Calculated properties

| Formula | Space group | System | Method | Result | experimental value |
|---|---|---|---|---|---|
| CoSn2 | I4/mcm | - | vdW-DF3-opt1 | density of states within about 0.2 eV of the Fermi level 0.515 states/eV per atom | - |
| MgZnO2 | Cmmm | at 4.5 GPa | mBJ | calculated smallest direct gap 4.048 eV | MgZnO2 (alloy, P63mc): band gap 4.5 eV (film) |
| YInAl2N4 | I-4, No. 82 | +4.5% biaxial strain in the (001) plane, other dimensions held | TASK | calculated smallest direct gap 2.673 eV | - |
| Hf2BTe | R-3m, No. 166 | - | SOGGA | density of states within about 0.2 eV of the Fermi level 0.415 states/eV per atom; mean Fermi velocity 5.292 10⁵ m/s | - |
| tetragonal SiS2 | I-42d, No. 122 | +1.6% biaxial strain in the (100) plane | PBEsol | calculated band gap 2.96 eV | - |
| V5Au | Cmmm, No. 65 | - | PBEsol | longitudinal speed of sound in a polycrystal 5.745 km/s; transverse speed of sound in a polycrystal 2.877 km/s; elastic Debye temperature 403.1 K | - |
| Ba3Zn3SbAs2H3 | R3, No. 146 | - | HSE06 | calculated band gap 1.77 eV | - |
| hexagonal Ni3Sn | - | -0.8% biaxial strain in the (10-10) plane | r²SCAN+rVV10 | volume 12.3 Å³/atom | unstrained Ni3Sn (P63/mmc): volume 12.89 Å³/atom (diffraction) |
| Ga2O3 | C2/m, No. 12 | - | HSE06 | calculated smallest direct gap 3.158 eV | Ga2O3 (β, C2/m): smallest direct gap 4.9 eV (ARPES) |
| Cd2Zn2Se3Te | Pm, No. 6 | +2.25% shear strain between [001] and [010] | HSE06 | lowest optical phonon at the zone centre (negative if imaginary) 37.83 cm⁻¹ | - |
| Ba2Y2AsP | Imma, No. 74 | on the lattice of Ba2Sc2AsP | HSE06 | density of states within about 0.4 eV of the Fermi level 0.586 states/eV per atom | - |
| LiSi2As3 | Imm2, No. 44 | - | HSE06 | lowest optical phonon at the zone centre (negative if imaginary) 61.96 cm⁻¹ | - |
| Hg2MgZn3S6 | Cm, No. 8 | - | PBEsol | lowest optical phonon at the zone centre (negative if imaginary) 19.89 cm⁻¹ | - |
| InAl3P3As | Amm2, No. 38 | - | r²SCAN | volume 22.3 Å³/atom | - |
| Al5P3Sb2 | R3m, No. 160 | - | r²SCAN50 | calculated band gap 2.73 eV | - |
| Co2RhAl3 | Cmmm | - | LDA | density of states within about 0.2 eV of the Fermi level 0.428 states/eV per atom | - |